Calculated properties

Compound	Space group	Case	Functional	Remark	Result	experimental value
K3AuO2	Ibam	-	optB88-vdW	doubtful	directionally averaged hole effective mass (harmonic mean) 6.996 m_0	-
trigonal C4TaTi2W	P3m1, trigonal	-	DFT (r2SCAN)	-	electronic density of states near the Fermi level (within about 0.2 eV) 0.491 states/eV per atom	-
kesterite-type Cu2GeS4Zn	-	-	r2SCAN+rVV10	-	mean atomic volume 18.3 Å³ per atom	-
rhombohedral CdO6TeZn2	R3, rhombohedral	-	DFT-PBEsol	-	G_VRH 43.36 GPa; Hill-averaged Young's modulus 118.7 GPa; C11 246.9 GPa; C12 145.5 GPa; C13 97.49 GPa	-
LiVSe3	Cm	-	r2SCAN+D3(BJ)-ATM	doubtful	static εr 10.2	-
monoclinic Br5ClPb2Zn	Cm, monoclinic	-	DD-r2SCANH	-	calculated VBM–CBM gap 4.67 eV	-
Hf2SSe3	P-1	-	rev-vdW-DF2	doubtful: it includes the strain energy of another functional's geometry	formation energy -1.46 eV/atom	-
hexagonal YZn2	P-62m, hexagonal	-	DFT-PBEsol	-	C33 114.4 GPa; C44 50.49 GPa; νH 0.302; longitudinal wave speed cL in a polycrystal 4.344 km s⁻¹; polycrystalline shear wave velocity 2.316 km s⁻¹; Debye characteristic temperature from elastic data 288.9 K	-
monoclinic HfS6TiZr	Cm, monoclinic	-	r2SCAN+rVV10	doubtful: it includes the strain energy of another functional's geometry	formation energy -1.76 eV/atom	-
monoclinic LiPt5	C2/m, monoclinic	-	DFT-PBEsol	-	electronic density of states near the Fermi level (within about 0.2 eV) 0.905 states/eV per atom; G_VRH 92.50 GPa; Hill-averaged Young's modulus 244.4 GPa; νH 0.321; longitudinal wave speed cL in a polycrystal 4.326 km s⁻¹; polycrystalline shear wave velocity 2.219 km s⁻¹	-
Ca2SnO4	Pbam	-	G0W0+BSE	-	refractive index at λ = 589 nm from the Bethe–Salpeter equation 1.980	-
C49 Si2Ti	-	uniaxial strain ∥ [001]: +3%	DFT (LDA)	-	mean atomic volume 13.9 Å³ per atom	unstrained Si2Ti (Fddd): volume 14.14 Å³/atom (diffraction)
rhombohedral AlAuF6	R-3, rhombohedral	-	DFT-PBEsol	doubtful: a missing or small moment may come from starting with too little spin, or none	lowest Γ-point phonon frequency excluding acoustic modes (imaginary reported as negative) -216.1 cm⁻¹	-
NiPt3	R-3m	-	DFT (r2SCAN)	doubtful: the result may have an error that comes from the set-up or the analysis	maximum phonon frequency at Γ (simulation cell) 206.2 cm⁻¹	-
monoclinic GaO4Rb2Sc	P2/m, monoclinic	-	DFT (r2SCAN)	-	static εr 16.9	-
trigonal Al3Au2	P-3m1, trigonal	-	DFT (LDA)	-	mean atomic volume 17.1 Å³ per atom	-
monoclinic MoS6SnW	Cm, monoclinic	uniaxial strain ∥ [010]: +1%	rVV10	-	lowest Γ-point phonon frequency excluding acoustic modes (imaginary reported as negative) 38.08 cm⁻¹	-
Ta2RhCo	P4/mmm	-	DFT-PBEsol	-	a 2.808 angstrom; lattice parameter c 7.362 angstrom; ρ_calc 14.98 g/cc; nearest-neighbor distance averaged over all atoms 2.676 angstrom	-
orthorhombic AlSiTi	Cmcm, orthorhombic	using the TiGaSi cell parameters	r2SCAN+SOC	-	electronic density of states near the Fermi level (within about 0.2 eV) 0.491 states/eV per atom	-
orthorhombic N4Y3Zr	Cmmm, orthorhombic	-	rev-vdW-DF2	-	electronic density of states near the Fermi level (within about 0.2 eV) 0.147 states/eV per atom	-
θ-Al2O3	-	uniaxial strain ∥ [100]: +1.6%	DFT (r2SCAN)	-	longest center-to-vertex distance in the Al coordination polyhedron 1.995 angstrom; mean transverse normal strain -0.435 %	-
orthorhombic HfIr2Pt	Cmmm, orthorhombic	-	SCAN+rVV10	-	mean atomic volume 14.8 Å³ per atom	-
rhombohedral BiMn2S	R-3m, rhombohedral	-	AM05+SOC	-	electronic density of states near the Fermi level (within about 0.2 eV) 0.558 states/eV per atom; maximum local spin moment 3.972 μB; largest absolute orbital contribution to an atom's magnetic moment 0.044 μB	-
orthorhombic BeHg3S2Se2	Fmm2, orthorhombic	-	hybrid DFT (HSE06)	-	directionally averaged hole effective mass (harmonic mean) 0.196 m_0; enthalpy of mixing ΔH_mix from the P-4m2 end members Be2SSe and Hg2SSe 25.41 meV atom⁻¹	-